First-principles data

CuBiPCl in P3m1; PBE+D3(BJ); theoretical E_gap 0.4 eV
Cs2IBr in Fm-3m, +0.8% biaxial strain in the (001) plane; PBEsol0; theoretical E_gap 5.8 eV
CdZnCl4, sheet, +2.4% biaxial strain in its plane; DFT-LDA; theoretical E_gap 3.9 eV
wurtzite gallium monophosphide in P6₃mc, +2% biaxial strain in the (0001) plane; GW (G₀W₀@PBE); theoretical E_gap 1.5 eV [experimental value: GaP (P63mc): band gap 2.19 eV (nanostructure, film, 10 K, photoluminescence excitation)]